{"formula": "LuF3", "sg": "R-3c", "xc": "r2SCAN+rVV10", "volume [Å³/atom]": 16.2}
{"formula": "LiYPtGe", "sg": "F-43m", "xc": "DFT (PBE)", "volume [Å³/atom]": 18.8}
{"formula": "Sn3CuZr5", "sg": "P6_3/mcm", "xc": "DFT (PBEsol)", "volume [Å³/atom]": 20.5}
{"formula": "ReSrO3", "sg": "Pm-3m", "xc": "DFT (r2SCAN)", "volume [Å³/atom]": 12.6}
{"formula": "KIO4", "sg": "I4_1/a", "xc": "hybrid DFT (HSE06)", "volume [Å³/atom]": 17.9, "measured": "volume 17.49 Å³/atom (diffraction)"}
{"formula": "LiUI6", "sg": "C2", "xc": "r2SCAN+rVV10", "volume [Å³/atom]": 39.6}
{"formula": "ThGeSi", "sg": "P-6m2", "xc": "DFT (r2SCAN)", "volume [Å³/atom]": 21.6}
{"formula": "AuGdGe", "sg": "P6_3mc", "xc": "DFT (r2SCAN)", "volume [Å³/atom]": 21.4}
{"formula": "HgSrSi", "sg": "P6_3/mmc", "xc": "r2SCAN+rVV10", "volume [Å³/atom]": 25.8}
{"formula": "CoNa2GeO4", "sg": "Pmn2_1", "xc": "r2SCAN+U", "volume [Å³/atom]": 13.3, "measured": "CoNa2GeO4 (Pc): volume 13.38 Å³/atom (diffraction)"}
{"formula": "SnInNi4Mn2", "sg": "R-3m", "xc": "DFT (r2SCAN)", "volume [Å³/atom]": 13.7}
{"formula": "AlPt2Sr", "sg": "Cmcm", "xc": "DFT (PBE)", "volume [Å³/atom]": 21.6}
{"formula": "LiP", "sg": "Pna2_1", "xc": "DFT (r2SCAN)", "volume [Å³/atom]": 18.9, "measured": "LiP (P21/c): volume 15.58 Å³/atom (diffraction)"}
{"formula": "AlZn2CsTe4", "sg": "C222", "xc": "DFT (r2SCAN)", "volume [Å³/atom]": 33.0}
{"formula": "CoMn(CO3)2", "sg": "P21/c", "xc": "DFT (r2SCAN)", "volume [Å³/atom]": 9.7}
{"formula": "AcRuO3", "sg": "Pm-3m", "xc": "DFT (r2SCAN)", "volume [Å³/atom]": 12.9}
{"formula": "Cs2CuMnF6", "sg": "I4/mmm", "xc": "r2SCAN+U", "volume [Å³/atom]": 16.4}
{"formula": "HTT NiLa2O4", "xc": "r2SCAN+rVV10", "volume [Å³/atom]": 13.3, "measured": "volume 13.61 Å³/atom (diffraction)"}
{"formula": "YLaGe3", "sg": "Cmme", "xc": "DFT (r2SCAN)", "volume [Å³/atom]": 24.3}
{"formula": "InCdO2Cl", "sg": "P-3m1", "xc": "rev-vdW-DF2", "volume [Å³/atom]": 17.5}
{"formula": "SrCsBr3", "sg": "Cmcm", "xc": "optB86b-vdW", "volume [Å³/atom]": 38.0}
{"formula": "Al9Ba5", "sg": "R-3m", "xc": "DFT (r2SCAN)", "volume [Å³/atom]": 28.0}
{"formula": "In2CaAs2", "sg": "P6_3/mmc", "xc": "r2SCAN+rVV10", "volume [Å³/atom]": 26.4}
{"formula": "Ta6Ti3C7Br2", "sg": "P3m1", "xc": "r2SCAN+rVV10", "volume [Å³/atom]": 12.9}